| Formula | Space group | Case | Theory | Result | experimental value |
|---|---|---|---|---|---|
| MgNb2O4 | Pmma | - | r2SCAN+rVV10 | shear modulus 125 GPa; Young's modulus 304 GPa | - |
| hafnon (HfSiO4) | - | - | Slack's formula on r2SCAN's elastic constants | lattice thermal conductivity at 300 K by Slack's formula 14.5 W/(m K) | thermal conductivity 11 W/(m K) (polycrystal, 295 K) |
| Mg2HgTe3 | P3_1 | temperature: 300 | derived from AMSET without the carriers' screening of phonons (r2SCAN's bands fitted to HSE06's, with spin-orbit coupling), and from the phonons' Boltzmann equation (r2SCAN) | peak figure of merit with holes at 900 K for the lattice scaled from 300 K 1.38 | - |
| TeO2 | P4_2/mnm | - | HSE06 | calculated band gap 0.45 eV | TeO2 (amorphous): optical gap 3.79 eV (UV optical absorption) |
| CuCo4InSe8 | F-43m | - | r2SCAN | net magnetic moment 0.00 μB per atom | - |
| ZnAl2SiN4 | Pmc21 | - | DD-r2SCANH with spin-orbit coupling | calculated band gap 5.93 eV | - |
| KCuThS3 | Cmcm | - | r2SCAN+rVV10 | change of the mean refractive index with pressure 27.11 10⁻³ per GPa; largest stress-optic coefficient 19 per TPa; largest acousto-optic figure of merit for longitudinal sound 71.25 10⁻¹⁵ s³/kg; largest Brillouin figure n⁷p²/ρv 669.2 10⁻⁹ m² s/kg | - |
| Ga2O3 | C2/c | - | r2SCAN | density 6.01 g/cm³; cohesive energy 4.90 eV/atom | Ga2O3 (C2/m): cohesive energy 4.94 eV per atom (heats of formation); Ga2O3 (α, R-3c): density 6.4 g/cm³ |